Computed values

r²SCAN predicts that CaPd2Al3 in Cmcm has a computed band gap of 0.00 eV.

HSE06 gives Nb2 O8 Pa1 Rb1 in P3̄m1 a computed band gap of 5.25 eV.

HSE06 gives Al1 As1 S1 Zn1 in R3m a computed band gap of 2.27 eV.

r2SCAN+rVV10 predicts that Ba1 Cl8 Na2 Pu1 in P2/m has a computed band gap of 0.51 eV.

In experiments on P2 Sr1 Zn2 (P-3m1), the band gap is 1.7 eV (powder, diffuse reflectance). HSE06 gives P2 Sr1 Zn2 in I4/mmm a computed band gap of 0.93 eV.

HSE06 predicts that Ag2 Ge1 S3 Se1 Sr1 in P1 has a computed band gap of 1.25 eV.

HSE06 gives Co1 Fr2 Li2 O4 in P1̄ a computed band gap of 3.23 eV.

HSE06 predicts that C₂₂H₁₂N₂ in P2₁/c has a computed band gap of 2.37 eV.

HSE06 predicts that Ac1 I1 K2 O6 in Fm3̄m has a computed band gap of 4.56 eV.

HSE06 gives barium orthoborate (Ba₃(BO₃)₂) in C2/m a computed band gap of 4.61 eV.

r²SCAN gives O8 Ra3 Tc2 in R3̄m a computed band gap of 1.49 eV.

HSE06 predicts that Cl8 Li6 V1 in Fm3̄m has a computed band gap of 4.53 eV.

r²SCAN predicts that Co1 Sb2 Ti6 in P6̄2m has a computed band gap of 0.00 eV.

r²SCAN predicts that Fe2IrB in Cmcm has a computed band gap of 0.00 eV.

r2SCAN+rVV10 predicts that At2 Br1 Tl3 in Immm has a computed band gap of 1.90 eV.

r²SCAN predicts that Co4 Cu1 Zr1 in F4̄3m has a computed band gap of 0.00 eV.

HSE06 gives LiCm₂RuO₆ in P2₁/c a computed band gap of 2.31 eV.

HSE06 predicts that strontium chromite (SrCrO₃) in P2₁/m has a computed band gap of 1.93 eV.

r²SCAN predicts that Ir6 Ru1 V3 in P2₁/m has a computed band gap of 0.00 eV.

HSE06 gives LaAcInN3 in P21/m a computed band gap of 1.75 eV.

HSE06 predicts that CsYTe4 in P4/nbm has a computed band gap of 0.69 eV.

HSE06 gives Na2PbThSe4 in P2/m a computed band gap of 2.04 eV.

r²SCAN gives Au1 Cd2 Hg1 O4 in C2/m a computed band gap of 0.00 eV.

HSE06 predicts that C₄H₂KN₃O in P2₁/c has a computed band gap of 5.08 eV.

r²SCAN gives In2 Pt3 Sc1 in Cmmm a computed band gap of 0.00 eV.

r²SCAN predicts that TiCuGa in Imma has a computed band gap of 0.00 eV.

HSE06 predicts that Mg2 Ni1 Sn1 in P6₃/mmc has a computed band gap of 0.00 eV.

HSE06 gives Na2 Pa1 Pu1 Se4 in P2/m a computed band gap of 0.00 eV.

HSE06 predicts that O4 Sb1 Sc1 in P2₁/c has a computed band gap of 4.09 eV.

r²SCAN predicts that Ta1 Zn1 Zr2 in Pmmm has a computed band gap of 0.00 eV.

HSE06 gives Ba1 Cu1 La1 Te3 in Cmcm a computed band gap of 1.36 eV.

As measured, La3Tl (Pm-3m) has a band gap of 0 eV (L1_2, AuCu3 type, a metal, no gap). r²SCAN predicts that La3Tl in Pm-3m has a computed band gap of 0.00 eV.